Computed values

HfNb4N5 (space group I4/mmm) by DFT-PBE → volume 11.0 Å³/atom
Li2Zn2PAs (space group R3m), +1.2% isotropic strain within the (0001) plane by CHGNet 0.3.0 (machine-learned potential) → volume 17.0 Å³/atom
NbFeSb (space group F-43m), +1.5% uniaxial strain along [001] by DFT-PBEsol → volume 17.2 Å³/atom
ZrCo3Si7 (space group R-3c) by DFT-PBE → volume 13.1 Å³/atom
W2MoN3 (space group P-6m2), +2% biaxial strain in the (0001) plane by DFT (r2SCAN) → volume 10.4 Å³/atom
Mg2Cd2ZnHgTe6 (space group C2), -0.5% isotropic strain within the (100) plane by DFT (LDA) → volume 31.6 Å³/atom
Ca2SiO4 (space group P21/c), -1.5% uniaxial strain along [100] by DFT-PBEsol → volume 13.3 Å³/atom; vs experiment: unstrained Ca2SiO4 (P21/c): volume = 12.33 Å³/atom (diffraction)
nickel phosphorus triselenide (space group R3), -0.75% isotropic strain within the (0001) plane by r²SCAN+rVV10 → volume 21.2 Å³/atom
Mg2CdZn3O6 (space group Cm), uniaxial strain ∥ [001]: -0.75% by DFT (r2SCAN) → volume 12.4 Å³/atom
Nb3TaC3Si (space group P3m1) by DFT (r2SCAN) → volume 12.5 Å³/atom
LuTiO3Cl (space group C2/m) by PET-MAD-S 1.6 (machine-learned potential) → volume 14.5 Å³/atom
HfSnSe3Te (space group P3m1) by PBE+D3(BJ) → volume 26.1 Å³/atom
W2TeMoO12 (space group Pmmm), at 4.5 GPa by SevenNet-0 (machine-learned potential) → volume 13.9 Å³/atom
YZnIn (space group Imma), uniaxial strain ∥ [010]: +3% by CHGNet 0.3.0 (machine-learned potential) → volume 22.6 Å³/atom
SnSi7 (space group P-43m) by DFT (r2SCAN) → volume 21.8 Å³/atom
Ga2AlP3 (space group P3m1) by DFT-PBE → volume 20.9 Å³/atom